We ran PET-OMAD-S (machine-learned potential) on tetragonal WTeO₆ [P4mm, tetragonal] and found that its lowest optical phonon at the zone centre (negative if imaginary) is -144.4 cm⁻¹.
When cubic sodium thiophosphate is calculated with LDA, the Poisson's ratio (Hill average) is 0.302.
We ran GGA-PBEsol on tetragonal SrFe₂HfO₆ [P4/mmm, tetragonal] and found that its net moment is 0.45 μB per atom.
We ran GGA-PBEsol on MnMg [Pm-3m] (remark: not the ground state; doubtful) and found that its density of states within about 0.2 eV of the Fermi level is 0.829 states/eV per atom, its mean Fermi velocity is 3.332 10⁵ m/s and its spin polarisation near the Fermi level is -34.72 %.
We ran GGA-PBEsol on L12 lanthanum tristannide (+2.25% uniaxial strain along [001]) and found that its energy relative to the unstrained cell is 2.601 meV/atom and its uniaxial stress, positive in tension is 1.257 GPa.
We ran SevenNet-l3i5 (machine-learned potential) on trigonal ZrCrSb₂ [P3̄m1, trigonal] (remark: not the ground state) and found that its elastic constant C44 is 65.18 GPa, its Poisson's ratio (Hill average) is 0.300, its longitudinal speed of sound in a polycrystal is 3.771 km/s, its transverse speed of sound in a polycrystal is 2.017 km/s and its elastic Debye temperature is 236.9 K.
When 8H-silicon carbide (+1% uniaxial strain along [1-100]) is calculated with GGA-PBE, the energy relative to the unstrained cell is 1.460 meV/atom and the uniaxial stress, positive in tension is 4.514 GPa.
We ran LDA on trigonal LaYO₃ (lanthanum yttrium oxide) [P3m1, trigonal] (remark: without LO-TO splitting) and found that its top optical phonon is 504 cm⁻¹.
We ran r²SCAN on hexagonal V₄C₃Si [P6₃/mmc, hexagonal] and found that its bulk modulus is 254 GPa.
We ran PET-OMat-S (machine-learned potential) on rhombohedral InGa₂Al₂P₅ [R3m, rhombohedral] (remark: without LO-TO splitting) and found that its top optical phonon is 444 cm⁻¹.
We ran LDA on cubic germanium selenide and found that its volume is 21.0 Å³ per atom. Experimentally, GeSe (Pnma) has a volume of 22.91 Å³/atom (diffraction).
When Ag2GaAlTe4 [I-4] is calculated with GGA-PBEsol, the hole mass (harmonic mean over directions) is 0.165 m_e.
We ran GGA-PBEsol on NbRu2Al [Fm-3m] and found that its lowest optical phonon at the zone centre (negative if imaginary) is 203.4 cm⁻¹.
We ran MS2 on orthorhombic TiTaNb₂Ru₄ [Amm2, orthorhombic] (at 6 GPa) and found that its density of states within about 0.2 eV of the Fermi level is 0.902 states/eV per atom.
When orthorhombic InGaAl₄As₆ [C222, orthorhombic] (+2.4% biaxial strain in the (001) plane) is calculated with r²SCAN, the volume is 24.3 Å³ per atom.
We ran GGA-PBEsol on a sheet of VSSe (on the lattice of MoSSe) and found that its work function is 5.68 eV.